{"formula": "B2 LaMg", "sg": "Pm-3m", "xc": "GGA-PBEsol", "density [g/cm^3]": 4.546, "⟨dNN⟩ [Å]": 3.383, "length of lattice vector a [Å]": 3.907, "Mg-site bond length averaged over the 8 nearest neighbours [Å]": 3.383, "observed": "a = 3.98 Å (B2)"}
{"formula": "BaSrZr2O6", "sg": "P4/mmm", "case": "P4/mmm order with 33% unlike pairs", "xc": "GGA-PBE", "remark": "doubtful: the cells may differ in a second way, such as a distortion that only some of them made, so their differences needn't come from the stated change", "density [g/cm^3]": 5.621, "⟨dNN⟩ [Å]": 2.267}
{"formula": "C₂TaV", "sg": "No. 123", "xc": "GGA-PBEsol", "density [g/cm^3]": 10.60, "⟨dNN⟩ [Å]": 2.150, "length of lattice vector a [Å]": 3.054, "c-axis lattice parameter [Å]": 4.299, "V-site bond length averaged over the 6 nearest neighbours [Å]": 2.156}
{"formula": "Heusler Co₂MnSb", "xc": "GGA-PBEsol", "density [g/cm^3]": 9.360, "⟨dNN⟩ [Å]": 2.570, "length of lattice vector a [Å]": 5.935, "Sb-site bond length averaged over the 8 nearest neighbours [Å]": 2.570}
{"formula": "HfSn₃Te₈", "sg": "No. 10", "xc": "PBE+D3(BJ)", "density [g/cm^3]": 7.106, "⟨dNN⟩ [Å]": 2.936, "length of lattice vector a [Å]": 7.328, "cell parameter along the b axis [Å]": 4.032, "c-axis lattice parameter [Å]": 12.30, "β (conventional cell) [°]": 91.11}
{"formula": "MnNiS₂", "sg": "No. 123", "xc": "LDA", "density [g/cm^3]": 5.642, "⟨dNN⟩ [Å]": 2.350}
{"formula": "FeOs₂Sn", "sg": "No. 225", "xc": "GGA-PBEsol", "density [g/cm^3]": 15.57, "⟨dNN⟩ [Å]": 2.679, "length of lattice vector a [Å]": 6.186, "Os-site bond length averaged over the 8 nearest neighbours [Å]": 2.679}
{"formula": "CoFe₃", "sg": "No. 123", "xc": "GGA-PBEsol", "density [g/cm^3]": 8.530, "⟨dNN⟩ [Å]": 2.427, "length of lattice vector a [Å]": 2.803, "c-axis lattice parameter [Å]": 5.613, "Co-site bond length averaged over the 8 nearest neighbours [Å]": 2.425}
{"formula": "AlLa₂ScSe₆", "sg": "No. 123", "xc": "r²SCAN", "density [g/cm^3]": 5.426, "⟨dNN⟩ [Å]": 2.672, "length of lattice vector a [Å]": 5.039, "c-axis lattice parameter [Å]": 9.925, "mean distance between the Se site and its first-shell neighbors [Å]": 2.492}
{"formula": "2H-GaS", "xc": "r²SCAN+D3(BJ)", "density [g/cm^3]": 3.936, "⟨dNN⟩ [Å]": 2.325, "length of lattice vector a [Å]": 3.574, "c-axis lattice parameter [Å]": 15.52, "S-site bond length averaged over the 3 nearest neighbours [Å]": 2.325, "observed": "density 3.86 g/cm³ (hexagonal (lamellar)), a = 3.587, c = 15.492 Å (quoted experimental value)"}
{"formula": "1T-Cl₂Fe", "sg": "No. 164", "xc": "r²SCAN+rVV10", "density [g/cm^3]": 3.433, "⟨dNN⟩ [Å]": 2.450, "length of lattice vector a [Å]": 3.498, "c-axis lattice parameter [Å]": 5.787, "Cl-site bond length averaged over the 3 nearest neighbours [Å]": 2.450, "observed": "Cl2Fe (lawrencite, R-3m): density 3.212 g/cm³ (298 K, X-ray diffraction)"}
{"formula": "HfNb₂O₁₀Zr₂", "sg": "No. 166", "xc": "GGA-PBE", "density [g/cm^3]": 7.229, "⟨dNN⟩ [Å]": 2.179, "length of lattice vector a [Å]": 3.575, "c-axis lattice parameter [Å]": 44.00, "Nb-site bond length averaged over the 8 nearest neighbours [Å]": 2.175}
{"formula": "dhcp Ag", "case": "initial symmetry P63/mmc", "xc": "LDA", "density [g/cm^3]": 11.14, "⟨dNN⟩ [Å]": 2.830, "length of lattice vector a [Å]": 2.836, "c-axis lattice parameter [Å]": 9.232, "minimum nearest-neighbour distance for Ag [Å]": 2.830, "observed": "a = 2.886, c = 10 Å (diffraction); Ag (fcc, Fm-3m): density 10.53 g/cm³"}
{"formula": "B3 MgSe", "xc": "GGA-PBEsol", "density [g/cm^3]": 3.279, "⟨dNN⟩ [Å]": 2.571, "length of lattice vector a [Å]": 5.937, "Mg-site bond length averaged over the 4 nearest neighbours [Å]": 2.571, "observed": "MgSe (rock salt, Fm-3m): density 4.2 g/cm³"}
{"formula": "Sr2TiPbO6", "sg": "I4/m", "xc": "GGA-PBE", "density [g/cm^3]": 6.408, "⟨dNN⟩ [Å]": 2.125, "length of lattice vector a [Å]": 5.730, "c-axis lattice parameter [Å]": 8.307, "Pb-site bond length averaged over the 6 nearest neighbours [Å]": 2.172}
{"formula": "LaNbO₆Sr₂", "sg": "No. 25", "xc": "GGA-PBEsol", "density [g/cm^3]": 4.882, "⟨dNN⟩ [Å]": 2.089, "length of lattice vector a [Å]": 3.993, "cell parameter along the b axis [Å]": 7.832, "c-axis lattice parameter [Å]": 5.472, "La-site bond length averaged over the 5 nearest neighbours [Å]": 2.304}
{"formula": "ordered Mg₀.₅Hg₀.₅La₂Se₄", "sg": "No. 82", "xc": "GGA-PBE", "density [g/cm^3]": 6.278, "⟨dNN⟩ [Å]": 2.857, "length of lattice vector a [Å]": 8.911, "c-axis lattice parameter [Å]": 9.410, "Mg-site bond length averaged over the 8 nearest neighbours [Å]": 3.086}
{"formula": "InCd3", "sg": "Pm-3m", "xc": "GGA-PBEsol", "density [g/cm^3]": 8.629, "⟨dNN⟩ [Å]": 3.133, "length of lattice vector a [Å]": 4.431, "In-site bond length averaged over the 12 nearest neighbours [Å]": 3.133}
{"formula": "GaO₄PdY", "sg": "No. 107", "xc": "GGA-PBE", "density [g/cm^3]": 5.727, "⟨dNN⟩ [Å]": 2.038, "length of lattice vector a [Å]": 3.885, "c-axis lattice parameter [Å]": 12.64, "Ga-site bond length averaged over the 4 nearest neighbours [Å]": 1.983}
{"formula": "CdPbTe₂", "sg": "No. 115", "xc": "GGA-PBEsol", "density [g/cm^3]": 5.947, "⟨dNN⟩ [Å]": 2.903, "length of lattice vector a [Å]": 4.752, "c-axis lattice parameter [Å]": 7.108, "Pb-site bond length averaged over the 4 nearest neighbours [Å]": 3.113}
{"formula": "CoNiSi₄", "sg": "No. 166", "xc": "GGA-PBEsol", "density [g/cm^3]": 5.032, "⟨dNN⟩ [Å]": 2.291, "length of lattice vector a [Å]": 3.771, "c-axis lattice parameter [Å]": 18.49, "Co-site bond length averaged over the 8 nearest neighbours [Å]": 2.292}
{"formula": "Ga₂La₃Lu₃O₁₀", "sg": "No. 42", "xc": "GGA-PBEsol", "density [g/cm^3]": 8.271, "⟨dNN⟩ [Å]": 2.130, "length of lattice vector a [Å]": 8.925, "cell parameter along the b axis [Å]": 11.24, "c-axis lattice parameter [Å]": 9.930, "Lu-site bond length averaged over the 8 nearest neighbours [Å]": 2.384}
{"formula": "Ba₃HfO₉Sn₂", "sg": "No. 123", "xc": "GGA-PBE", "density [g/cm^3]": 7.302, "⟨dNN⟩ [Å]": 2.266, "length of lattice vector a [Å]": 4.199, "c-axis lattice parameter [Å]": 12.54, "Sn-site bond length averaged over the 6 nearest neighbours [Å]": 2.096}
{"formula": "ordered Ba₀.₅Ca₀.₅ZrO₃", "sg": "No. 63", "xc": "r²SCAN", "density [g/cm^3]": 5.396, "⟨dNN⟩ [Å]": 2.196, "length of lattice vector a [Å]": 8.232, "cell parameter along the b axis [Å]": 8.235, "c-axis lattice parameter [Å]": 8.277, "Ca-site bond length averaged over the 4 nearest neighbours [Å]": 2.446}
{"formula": "Ti3Ag", "sg": "Pm-3m", "case": "-2% biaxial strain in the (001) plane", "xc": "GGA-PBE", "density [g/cm^3]": 6.158, "⟨dNN⟩ [Å]": 2.839, "d_min(Ag–first shell) [Å]": 2.839, "maximum first-shell Ag–neighbour separation r_max [Å]": 2.907, "strain perpendicular to the (001) plane [%]": 2.626}
{"formula": "Co₃Cu₃NbRu", "sg": "No. 115", "xc": "GGA-PBEsol", "density [g/cm^3]": 9.735, "⟨dNN⟩ [Å]": 2.555, "length of lattice vector a [Å]": 3.616, "c-axis lattice parameter [Å]": 7.325, "Ru-site bond length averaged over the 12 nearest neighbours [Å]": 2.556}
{"formula": "ordered Ga₀.₇₅Al₀.₂₅P", "sg": "No. 156", "xc": "GGA-PBE", "density [g/cm^3]": 3.584, "⟨dNN⟩ [Å]": 2.381, "length of lattice vector a [Å]": 3.882, "c-axis lattice parameter [Å]": 12.78, "P-site bond length averaged over the 4 nearest neighbours [Å]": 2.384}
{"formula": "B2 FeSi", "xc": "GGA-PBEsol", "density [g/cm^3]": 6.824, "⟨dNN⟩ [Å]": 2.367, "length of lattice vector a [Å]": 2.733, "minimum nearest-neighbour distance for Fe [Å]": 2.367, "observed": "FeSi (P213): density 6.16 g/cm³ (X-ray); FeSi (Pm-3m): a = 2.77 Å (film, X-ray diffraction)"}
{"formula": "BiPb2NbO6", "sg": "Pmm2", "xc": "r²SCAN", "density [g/cm^3]": 7.958, "⟨dNN⟩ [Å]": 2.083, "length of lattice vector a [Å]": 3.924, "cell parameter along the b axis [Å]": 7.958, "c-axis lattice parameter [Å]": 5.427, "Bi-site bond length averaged over the 6 nearest neighbours [Å]": 2.432}
{"formula": "Si7Ge", "sg": "P-43m", "xc": "GGA-PBEsol", "density [g/cm^3]": 2.746, "⟨dNN⟩ [Å]": 2.361, "length of lattice vector a [Å]": 5.461, "Ge-site bond length averaged over the 4 nearest neighbours [Å]": 2.389}
{"formula": "K2SrC2O6", "sg": "R-3m", "xc": "GGA-PBEsol", "density [g/cm^3]": 2.921, "⟨dNN⟩ [Å]": 1.685, "length of lattice vector a [Å]": 5.442, "c-axis lattice parameter [Å]": 19.00, "Sr-site bond length averaged over the 6 nearest neighbours [Å]": 2.453}
{"formula": "Hf₂O₆Sn", "sg": "No. 71", "xc": "GGA-PBEsol", "density [g/cm^3]": 9.769, "⟨dNN⟩ [Å]": 2.179, "length of lattice vector a [Å]": 3.539, "cell parameter along the b axis [Å]": 5.061, "c-axis lattice parameter [Å]": 10.85, "Sn-site bond length averaged over the 8 nearest neighbours [Å]": 2.193}